1. cubic H₂Lu, (001)-plane biaxial strain: +0.75%: GGA-PBEsol near-Fermi-level density of states (DOS, window half-width ≈ 0.2 eV) 0.193 states/eV per atom, mean carrier speed at the Fermi energy 7.178 10⁵ m/s, direction-averaged Drude plasma frequency 5.111 eV, in-plane Drude plasma frequency 5.118 eV, unscreened plasma frequency along c 5.096 eV, (ρλ)_avg over directions 13.81 10⁻¹⁶ Ω m²
2. tetragonal ordered Si₀.₅Ge₀.₂₅Sn₀.₂₅ [P4̄m2], biaxially strained by +2% in the (001) plane, cell otherwise fixed: GGA-PBEsol (remark: doubtful: the gap is so narrow that the bands may be crossed or inverted) calculated bandgap energy 0.03 eV
3. rhombohedral ordered In₀.₅Al₀.₅N [R3̄m], sheared by +3.38% between the [11̄00] and [0001] axes: GGA-PBEsol (remark: doubtful) direction-averaged hole mass mh (harmonic mean) 0.679 m0
4. AuCu3-type LaPd₃: GGA-PBEsol mass per unit volume 10.64 g cm⁻³, mean nearest-neighbor separation 2.935 angstrom, cell parameter a 4.151 angstrom, avg. NN distance at the La site (12 neighbors) 2.935 angstrom; vs experimental value: a = 4.233 Å (ordered Cu3Au type)
5. trigonal ordered In₀.₅Ga₀.₅P [P3m1], +1.2% uniaxial strain parallel to [0001]: PET-OMAD-S (machine-learned potential) V/N 22.9 Å^3/atom
6. ZB InP, (111)-plane biaxial strain: +1.5%: GGA-PBEsol calculated smallest direct gap 0.350 eV; vs experimental value: unstrained InP (F-43m): band gap 1.3 eV (300 K)
7. tetragonal CLi₂N₂ [I4/mmm], +1% uniaxial strain parallel to [001]: GGA-PBEsol bulk modulus K 51 GPa
8. tetragonal ordered AlAs₀.₅Sb₀.₅ [P4̄m2], (001)-plane biaxial strain: -2%: GGA-PBE minimum optical phonon frequency ω_min at the Γ point (imaginary modes negative) 80.33 cm-1
9. PdPtGe [I-4m2]: GGA-PBEsol near-Fermi-level density of states (DOS, window half-width ≈ 0.2 eV) 0.276 states/eV per atom, mean carrier speed at the Fermi energy 9.794 10⁵ m/s, VRH shear modulus G 44.82 GPa, Young's modulus (Voigt–Reuss–Hill average) 124.3 GPa, elastic modulus C11 226.3 GPa, elastic modulus C12 178.1 GPa
10. α-Sn [Fd-3m], +4.5% biaxial strain in the (001) plane, other dimensions held: rSCAN near-Fermi-level density of states (DOS, window half-width ≈ 0.2 eV) 0.073 states/eV per atom
11. tetragonal HgK₂O₂ [I4/mmm]: PET-OMAD-S (machine-learned potential) VRH shear modulus G 14.72 GPa, Young's modulus (Voigt–Reuss–Hill average) 38.09 GPa, elastic modulus C11 40.16 GPa, elastic modulus C12 19.15 GPa, elastic modulus C13 20.31 GPa, elastic modulus C33 97.21 GPa
12. 3C-SiC [F-43m], +1.6% uniaxial strain along [110]: GGA-PBEsol direction-averaged hole mass mh (harmonic mean) 0.490 m0, strain energy 3.344 meV atom⁻¹, uniaxial normal stress (compression negative) 6.969 GPa; vs experimental value: unstrained SiC (3C, F-43m): hole mass 0.45 m_e
13. NbCo2Al [P4/mmm], on the lattice of NbRu2Al: SCAN total magnetic moment per atom 0.60 μ_B/atom; vs experimental value: unstrained NbCo2Al (L2_1, Fm-3m): saturation moment per atom 0.338 μB
14. NaCl-type SeSr: DFT-LDA calculated bandgap energy 2.02 eV; vs experimental value: band gap 3.81 eV (NaCl structure, 2 K, indirect, X-Gamma)
15. AlB2-type B₂Y: GGA-PBEsol ab-plane electron-phonon resistivity at 300 K 12.14 micro-ohm cm, c-axis ρe-ph at 300 K 14.92 micro-ohm cm, electron-phonon coupling parameter 0.381, electron mean free path at 300 K 10.02 nm; vs experimental value: resistivity 39 μΩ cm (single crystal, in the basal plane, 293 K), resistivity 39 μΩ cm (300 K)
16. rhombohedral CY₂ [R3̄m], at 1.5 GPa: GGA-PBEsol V/N 21.8 Å^3/atom; vs experimental value: CY2 (R-3m) at ambient pressure: volume 22.71 Å³/atom (diffraction)
17. hexagonal Li₃P: r2SCAN+rVV10 V/N 14.5 Å^3/atom; vs experimental value: volume 14.63 Å³/atom (167 K, diffraction)
18. rock-salt SrS [Fm-3m], +4.5% biaxial strain in the (111) plane: HSE06@PBE calculated bandgap energy 3.36 eV; vs experimental value: unstrained SrS (Fm-3m): band gap 4.1 eV (298 K)
19. cubic AuTa [Pm3̄m]: PW91 near-Fermi-level density of states (DOS, window half-width ≈ 0.4 eV) 1.159 states/eV per atom, alloy formation energy referenced to the Im3̄m phases of tantalum and gold 226.7 meV atom⁻¹
20. trigonal Pb₂SSnTe₂ [P3̄m1]: GGA-PBEsol cell parameter a 4.393 angstrom, length of lattice vector c 10.74 angstrom, mass per unit volume 7.586 g cm⁻³, mean nearest-neighbor separation 3.057 angstrom
21. AlSb [F-43m]: DFT-LDA V/N 28.4 Å^3/atom; vs experimental value: volume 28.86 Å³/atom (diffraction)
22. B2 RuTi [Pm3̄m], biaxially strained by +1% in the (001) plane, cell otherwise fixed: GGA-PBEsol mean nearest-neighbor separation 2.656 angstrom, minimum distance from Ti to its nearest neighbors 2.656 angstrom, longest Ti–neighbour distance in the first coordination sphere 2.656 angstrom
23. Hf2CO [R3m]: SevenNet-0 (machine-learned potential) (remark: doubtful: it relaxed to a cell whose proportions differ from the given one's by over 8%) V/N 14.9 Å^3/atom
24. double perovskite Ba2MgWO6 [Fm-3m], at 10 GPa: BLYP V/N 13.2 Å^3/atom; vs experimental value: Ba2MgWO6 (Fm-3m) at ambient pressure: volume 13.32 Å³/atom (diffraction)